First-principles data

crystal, symmetry, system, experiment, theory, remark, result
tetragonal BrHfI5Rb2, "I4mm, No. 107", -, -, AM05, doubtful: it includes the strain energy of another functional's geometry, ΔE_f -1.3 eV/atom
Sc2GaAlN4, P3m1, -, -, hybrid DFT (HSE06), -, lowest zone-center optical phonon frequency (negative if imaginary) 108.3 cm⁻¹
tetragonal Hg4PbSe4Te, "I-4m2, No. 119", cell parameters taken from CdHg4Se4Te, -, DFT (PBEsol), without LO-TO splitting, highest Γ-point phonon frequency 179 cm⁻¹
rhombohedral yttrium indium sulfide (Y3InS6), "R3, No. 146", -, -, DFT (PBEsol), without LO-TO splitting, highest Γ-point phonon frequency 322 cm⁻¹
Cd4SSe3, P-4m2, -, -, DFT (r2SCAN), -, volumetric mass density 5.338 g/cm³; mean distance to the closest neighbouring atom 2.618 Å; cell length a 4.295 Å; c 12.12 Å; average distance from the Cd site to its 4 nearest neighbors 2.629 Å
orthorhombic FeB4 (iron tetraboride), "Immm, No. 71", -, FeB4 (Pnnm): volume 7.28 Å³/atom (diffraction), MS-PBEl, -, cell volume per atom 7 Å3/atom
tetragonal Cu2O4Si, "I-42d, No. 122", (001) in-plane biaxial strain of -0.8%, -, WC, -, density of states N(E) averaged over approximately E_F ± 0.4 eV 0.811 states/eV per atom; spin polarization ratio near the Fermi energy -24.26 %; largest local spin magnetic moment μ_spin 0.365 μ_B
monoclinic As4Ge2MgZn, "Pc, No. 7", -, -, PET-OMat-S (machine-learned potential), -, transverse elastic wave velocity in the polycrystal 2.535 km/s; Debye temperature (elastic) 288.7 K
monoclinic aluminum gallium vanadium oxide (AlGaV2O8), "Cm, No. 8", -, -, DFT (PBEsol), -, cell volume per atom 11 Å3/atom
CsCu3S2, C2/m, -, -, PET-OMat-S (machine-learned potential), -, lowest zone-center optical phonon frequency (negative if imaginary) 42.28 cm⁻¹
cubic TiCrNiAl intermetallic, "F-43m, No. 216", uniaxially strained by -2.4% along [001], -, DFT (PBEsol), -, cell volume per atom 13 Å3/atom
YRuSi, P4/nmm, on the lattice of YNiSi, -, DFT (r2SCAN), -, mean distance to the closest neighbouring atom 2.564 Å; average distance from the Ru site to its 4 nearest neighbors 2.383 Å
ZrPtSe3Te, P3m1, -, -, r2SCAN+rVV10, -, cell volume per atom 25 Å3/atom
tetragonal GeSi5, "I-4m2, No. 119", "[001] axis strained by -2.4%, remaining dimensions unchanged", -, rev-vdW-DF2, -, calculated band gap 0.3 eV
tetragonal RhNi2Ag3 intermetallic, "P4/mmm, No. 123", -, -, HISS, -, calculated band gap 0.0 eV
rhombohedral SrCu intermetallic, "R-3m, No. 166", -, -, optB88-vdW, -, calculated band gap 0.0 eV
monoclinic Cs4Cu4Se3Te, "Cm, No. 8", -, -, DFT (PBEsol), -, transverse elastic wave velocity in the polycrystal 1.154 km/s; Debye temperature (elastic) 116.1 K
monoclinic Na2PS4Sc, "P2/m, No. 10", -, -, AK13, -, average electronic part of the relative permittivity 7.154; static refractive index n(0) averaged over directions 2.675
tetragonal Sc2MoZn intermetallic, "P4/mmm, No. 123", -, -, r2SCAN+rVV10, -, density of states N(E) averaged over approximately E_F ± 0.2 eV 1.172 states/eV per atom; Fermi velocity averaged over the Fermi surface 3.570 10⁵ m/s
trigonal ZnS (zinc(II) sulfide), "P3m1, No. 156", "ε_biax = -1.5% in the (10-10) plane, all other strains zero", -, hybrid DFT (HSE06), -, mean distance to the closest neighbouring atom 2.324 Å; minimum first-shell distance around S 2.323 Å; longest S bond length in the first coordination shell 2.330 Å
orthorhombic HfZr2Ta3Mn6 intermetallic, "Cmmm, No. 65", -, -, SevenNet-l3i5 (machine-learned potential), -, G_VRH 23.95 GPa; VRH Young's modulus 68.66 GPa; frequency of the highest optical mode at Γ in the computed cell 212.7 cm⁻¹; ΔE_mix vs. P4/mmm HfTaMn2 and P4/mmm ZrTaMn2 0.853 meV/atom; polycrystalline Poisson's ratio ν (Hill average) 0.433; longitudinal sound speed in the polycrystalline material 4.306 km/s
trigonal GeSi2, "P-3m1, No. 164", 0.5 GPa, -, DFT (r2SCAN), -, calculated band gap 0.7 eV
tetragonal cesium molybdenum fluoride (Cs2MoF5), "P4/mmm, No. 123", -, -, SCAN, not the ground state, largest local spin magnetic moment μ_spin 2.600 μ_B
tetragonal AgAlSe4Si, "I-4, No. 82", -, -, TASK, doubtful, average electron effective mass 1.18 m₀